Computed values

Calculations on the (010) surface of CaC2-II [C2/c] (8.2 Å film) with PBEsol yield a computed band gap Eg of 1.92 eV.

Calculations on a (100) slab of tetragonal HfZrTi2O8 [I-4m2, tetragonal] (10.2 Å film) with PBEsol yield a computed band gap Eg of 2.98 eV.

Calculations on a (11-20) slab of trigonal BeZn2SSe2 [P3m1, trigonal] (9.5 Å film) with HSE06 yield a computed band gap Eg of 3.32 eV.

Calculations on Pb4S2SeTe [C2/m] with r2SCAN yield a computed band gap Eg of 0.80 eV.

Experimentally, bulk IrO2 (rutile, P42/mnm) has a band gap of 0 eV (metallic, no gap). Calculations on a (100) slab of rutile iridium oxide (11.4 Å film) with r2SCAN+D3(BJ) yield a computed band gap Eg of 0.00 eV.

Calculations on a (100)-oriented film of germanium telluride (about 12 Å thick, with Pb for the outermost Ge) with HSE03 yield a computed band gap Eg of 0.65 eV.

Experimentally, In0.5Ga0.5N (alloy, wurtzite, P63mc) has a band gap of 1.75 eV (film, 295 K, optical absorption). Calculations on monoclinic InGaN2 [Cm, monoclinic] with revPBE+D3(BJ) yield a computed band gap Eg of 0.41 eV.

With PBE, we obtain for a (100) slab of tetragonal AlGaAs2 [P-4m2, tetragonal] (14.3 Å film) a computed band gap Eg of 0.85 eV.

Calculations on hexagonal CaMgCdS3 [P-62m, hexagonal] with rev-vdW-DF2 yield a computed band gap Eg of 1.52 eV.

In experiments on Si3N4 (Fd-3m), the band gap is 4.8 eV (cubic spinel, powder, soft X-ray absorption and emission spectroscopy). With PBE+D3, we obtain for cubic silicon nitride a computed band gap Eg of 3.37 eV.

With r2SCAN, we obtain for a (11-20) slab of rhombohedral InAlAsBi [R3m, rhombohedral] (15.6 Å film) a computed band gap Eg of 0.55 eV.

When NaCl (Fm-3m) is measured, the band gap is 8.5 eV (NaCl structure, approximate value). Calculations on halite (sodium chloride) with r2SCAN+D3(BJ) yield a computed band gap Eg of 6.01 eV.